Computed values

Crystal, Space group, Case, experiment, Method, Remark, ω_max(Γ) [cm^-1]
BaCaCd2Si2, Pmm2, -, -, PET-MAD-S 1.6 (machine-learned potential), without LO-TO splitting, 316
cubic TiN, "Fm-3m, no. 225", same cell size and shape as HfN, -, DFT-PBEsol, without LO-TO splitting, 319
TiMoAlC, P-3m1, -, -, r2SCAN+rVV10, without LO-TO splitting, 653
CuRhO2, I41/amd, -, -, DFT-PBE, without LO-TO splitting, 468
Sb2Te3, -, "2D sheet, -1% equibiaxial in-plane strain", -, DFT-PBE, without LO-TO splitting, 173
wurtzite InSb, -, -, "InSb (F-43m): highest zone-centre phonon 179.5 cm⁻¹ (300 K, THz-TDS and far-FTIR reflectivity)", DFT-PBE, without LO-TO splitting, 168
Te-I, -, uniaxial [11-20] strain of +2%, unstrained Te (P3221): highest zone-centre phonon 141 cm⁻¹ (Raman at room temperature), MACE-MPA-0+D3(BJ) (machine-learned potential), doubtful: it relaxed to a cell whose proportions differ from the given one's by over 8%; without LO-TO splitting, 97
beta-Ga2O3, "C2/m, no. 12", -, "highest zone-centre phonon 763 cm⁻¹ (β, 298 K, Ag(10), highest Raman-active mode)", PET-OMat-S+D3(BJ) (machine-learned potential), without LO-TO splitting, 724